Simulation summary

Crystal & Space group & Case & Theory & Result & measured \\
\hline
In2B2N2SbAs & R3m & 1 + 1 superlattice & PET-OMat-S (machine-learned potential) & isotropic shear modulus μ (Hill approximation) 51.10 GPa; E$_{Hill}$ 130.0 GPa; C11 178.6 GPa; C12 56.95 GPa; C13 41.50 GPa; C33 218.7 GPa & - \\
Al$_{2}$In$_{2}$SbAsP$_{2}$ & Pmm2, #25 & 1:1 superlattice & PET-OMat-S (machine-learned potential) & isotropic shear modulus μ (Hill approximation) 30.03 GPa; E$_{Hill}$ 76.73 GPa & - \\
Mg$_{3}$Sb$_{2}$As$_{2}$P$_{2}$ & Cmm2, #35 & 1:1 superlattice & PET-OMAD-S (machine-learned potential) & isotropic shear modulus μ (Hill approximation) 9.31 GPa; E$_{Hill}$ 26.24 GPa; ω$_{max}$(Γ) of the simulation cell 293.2 cm-1; isotropic Poisson ratio (VRH) 0.409; longitudinal acoustic velocity (polycrystalline average) 4.037 km/s; isotropic aggregate V$_{S}$ 1.585 km/s & - \\
Mo2TeSSe2 & R3m & 1 + 1 superlattice & PET-OMAD-S+D3(BJ) (machine-learned potential) & isotropic shear modulus μ (Hill approximation) 43.98 GPa; E$_{Hill}$ 109.5 GPa; C11 189.1 GPa; C12 55.79 GPa; C13 29.28 GPa; C33 88.24 GPa & - \\
ordered AlSb$_{0.5}$As$_{0.5}$ & P$\bar{4}$m2, #115 & 1:1 superlattice & PET-OMAD-S (machine-learned potential) & isotropic shear modulus μ (Hill approximation) 32.60 GPa; E$_{Hill}$ 82.31 GPa & - \\
YLaBr$_{3}$Cl$_{3}$ & P$\bar{6}$, #174 & 1:1 superlattice & MACE-MPA-0 (machine-learned potential) & isotropic shear modulus μ (Hill approximation) 14.36 GPa; E$_{Hill}$ 36.34 GPa; C11 33.03 GPa; C12 11.91 GPa; C13 30.97 GPa; C33 70.32 GPa & - \\
Pt$_{2}$Ti$_{2}$GeSi & P$\bar{4}$m2, #115 & - & PET-MAD-S 1.6+D3(BJ) (machine-learned potential) & isotropic shear modulus μ (Hill approximation) 69.57 GPa; E$_{Hill}$ 184.0 GPa; C11 275.6 GPa; C12 103.5 GPa; C13 138.6 GPa; C33 240.0 GPa & - \\
NbTaSc$_{2}$O$_{8}$ & Cmmm, #65 & 1:1 superlattice & MACE-MPA-0 (machine-learned potential) & isotropic shear modulus μ (Hill approximation) 86.02 GPa; E$_{Hill}$ 222.6 GPa; isotropic Poisson ratio (VRH) 0.294; longitudinal acoustic velocity (polycrystalline average) 7.276 km/s; isotropic aggregate V$_{S}$ 3.933 km/s; elastic-constant Debye temperature T$_{D}$ 567.1 K & - \\
Zn$_{2}$Hg$_{2}$Cd$_{2}$Se$_{3}$S$_{3}$ & Pc, #7 & 2:2 superlattice & PET-OMat-S (machine-learned potential) & isotropic shear modulus μ (Hill approximation) 18.33 GPa; E$_{Hill}$ 48.98 GPa & - \\
Li4Ag2BiSb & P-4m2 & 1 + 1 superlattice & PET-OMat-S (machine-learned potential) & isotropic shear modulus μ (Hill approximation) 12.40 GPa; E$_{Hill}$ 33.89 GPa; isotropic Poisson ratio (VRH) 0.367; longitudinal acoustic velocity (polycrystalline average) 3.084 km/s; isotropic aggregate V$_{S}$ 1.414 km/s; elastic-constant Debye temperature T$_{D}$ 177.1 K & - \\
Hf$_{4}$CN & I$\bar{4}$m2, #119 & - & PET-OMAD-S (machine-learned potential) & isotropic shear modulus μ (Hill approximation) 89.44 GPa; E$_{Hill}$ 226.8 GPa; C11 335.5 GPa; C12 97.00 GPa; C13 90.19 GPa; C33 254.7 GPa & - \\
Pd$_{4}$LaSrGe$_{4}$ & P4/mmm, #123 & 1:1 superlattice & PET-OMat-S (machine-learned potential) & isotropic shear modulus μ (Hill approximation) 30.23 GPa; E$_{Hill}$ 81.00 GPa; isotropic Poisson ratio (VRH) 0.340; longitudinal acoustic velocity (polycrystalline average) 4.003 km/s; isotropic aggregate V$_{S}$ 1.972 km/s; elastic-constant Debye temperature T$_{D}$ 242.3 K & - \\
NiPdSi$_{2}$ & Pmn2$_{1}$, #31 & - & MACE-MPA-0 (machine-learned potential) & isotropic shear modulus μ (Hill approximation) 66.62 GPa; E$_{Hill}$ 175.4 GPa; ω$_{max}$(Γ) of the simulation cell 380.2 cm-1 & - \\
Sc2AlGaN4 & P3m1 & 1 + 1 superlattice & DFT (PBEsol) & isotropic shear modulus μ (Hill approximation) 60.25 GPa; E$_{Hill}$ 160.7 GPa; C11 264.9 GPa; C12 122.5 GPa; C13 126.0 GPa; C33 187.3 GPa & - \\
Au$_{2}$SrEuAs$_{2}$ & P$\bar{3}$m1, #164 & - & PET-OMat-S (machine-learned potential) & isotropic shear modulus μ (Hill approximation) 28.91 GPa; E$_{Hill}$ 74.24 GPa; C11 122.5 GPa; C12 53.89 GPa; C13 33.16 GPa; C33 65.30 GPa & - \\
ordered In$_{0.5}$Ga$_{0.5}$Sb & P3m1, #156 & 1:1 superlattice & PET-OMat-S (machine-learned potential) & isotropic shear modulus μ (Hill approximation) 20.87 GPa; E$_{Hill}$ 53.10 GPa; ω$_{max}$(Γ) of the simulation cell 188.9 cm-1 & - \\
PbCdK$_{2}$PSb & Pc, #7 & 2:2 superlattice & PET-OMAD-S (machine-learned potential) & isotropic shear modulus μ (Hill approximation) 10.44 GPa; E$_{Hill}$ 26.67 GPa; isotropic Poisson ratio (VRH) 0.277; longitudinal acoustic velocity (polycrystalline average) 2.751 km/s; isotropic aggregate V$_{S}$ 1.527 km/s; elastic-constant Debye temperature T$_{D}$ 156.3 K & - \\
ZnMgCd$_{2}$SeTe$_{3}$ & Pmm2, #25 & 2:2 superlattice & PET-OMat-S (machine-learned potential) & isotropic shear modulus μ (Hill approximation) 15.46 GPa; E$_{Hill}$ 40.88 GPa; isotropic Poisson ratio (VRH) 0.322; longitudinal acoustic velocity (polycrystalline average) 3.436 km/s; isotropic aggregate V$_{S}$ 1.761 km/s; elastic-constant Debye temperature T$_{D}$ 184.4 K & - \\
Ga$_{3}$Al$_{3}$P$_{2}$As$_{4}$ & Pmn2$_{1}$, #31 & 2:2 superlattice & MACE-MPA-0 (machine-learned potential) & isotropic shear modulus μ (Hill approximation) 38.15 GPa; E$_{Hill}$ 98.61 GPa & - \\
trigonal ordered CdTe0.25S0.25Se0.5 & P3m1, trigonal & 1 + 1 superlattice & MACE-MPA-0 (machine-learned potential) & isotropic shear modulus μ (Hill approximation) 13.51 GPa; E$_{Hill}$ 36.37 GPa; C11 57.61 GPa; C12 32.53 GPa; C13 26.38 GPa; C33 68.37 GPa & - \\
VTaC & P3m1, #156 & - & SevenNet-0 (machine-learned potential) & isotropic shear modulus μ (Hill approximation) 78.04 GPa; E$_{Hill}$ 207.2 GPa; C11 322.0 GPa; C12 136.3 GPa; C13 139.0 GPa; C33 327.9 GPa & - \\
tetragonal WSi2 & I4/mmm & - & PET-MAD-S 1.6 (machine-learned potential) & isotropic shear modulus μ (Hill approximation) 176.9 GPa; E$_{Hill}$ 411.9 GPa; C11 379.8 GPa; C12 117.9 GPa; C13 89.94 GPa; C33 490.6 GPa & shear modulus = 204 GPa, Young's modulus = 468 GPa, C11 = 442.8 GPa, C12 = 121.7 GPa, C13 = 81 GPa, C33 = 552.3 GPa \\
HgZnCd$_{2}$S$_{2}$Se$_{2}$ & Pm, #6 & 1:1 superlattice & Stillinger-Weber (force field) & isotropic shear modulus μ (Hill approximation) 31.46 GPa; E$_{Hill}$ 81.17 GPa; isotropic Poisson ratio (VRH) 0.290; longitudinal acoustic velocity (polycrystalline average) 4.235 km/s; isotropic aggregate V$_{S}$ 2.303 km/s; elastic-constant Debye temperature T$_{D}$ 261.8 K & - \\
Yb2RbTlS2Se2 & R3m & 1 + 1 superlattice & MACE-MPA-0 (machine-learned potential) & isotropic shear modulus μ (Hill approximation) 7.12 GPa; E$_{Hill}$ 19.81 GPa; C11 40.34 GPa; C12 29.87 GPa; C13 22.48 GPa; C33 42.17 GPa & - \\